Computed values

NiPtAl2 [P4/mmm, tetragonal] (+4.5% shear strain between [100] and [001]) was studied in r²SCAN, where its mean distance to the nearest neighbour equals 2.528 Å, its shortest distance from Ni to its first shell of neighbours equals 2.528 Å and its longest distance from Ni to its first shell of neighbours equals 3.204 Å. K2ScRuO6 [Fm-3m, cubic] was studied in MS0, where its volume equals 12.8 Å³/atom. Within mTASK, BaZnPb6 [P4/mmm, tetragonal] (on the lattice of BaZnIn6) (remark: doubtful) is found to have a density of states within about 0.2 eV of the Fermi level of 0.340 states/eV per atom. digallium tetrabromide (GaBr2) [C2/m, monoclinic] (at 3 GPa) was studied in LAK, where its calculated band gap equals 3.12 eV. Within GGA-PBEsol, tetragonal TaRu (+0.75% uniaxial strain along [001]) is found to have a density of states within about 0.2 eV of the Fermi level of 0.996 states/eV per atom, a mean Fermi velocity of 4.989 10⁵ m/s, an energy relative to the unstrained cell of 0.393 meV/atom and a uniaxial stress, positive in tension of 1.676 GPa. C20H16Br4FeS8Se8 [P-1, triclinic] (-0.8% biaxial strain in the (010) plane) was studied in r²SCAN+D3(BJ), where its density of states within about 0.4 eV of the Fermi level equals 0.110 states/eV per atom, its spin polarisation near the Fermi level equals -38.05 %, its largest spin moment on one atom equals 3.802 μB, its energy relative to the unstrained cell equals 0.150 meV/atom and its mean in-plane stress, positive in tension equals -0.183 GPa. C6Cl2N2S4 [P21/c, monoclinic] was studied in PET-OMat-S+D3(BJ) (machine-learned potential), where its volume equals 16.5 Å³/atom. As measured, it has a volume of 16.90 Å³/atom (293 K, diffraction). Within DD-RSH-CAM, Cu3AgNb4O12 [P1] (at 2.5 GPa) is found to have a calculated band gap of 2.40 eV.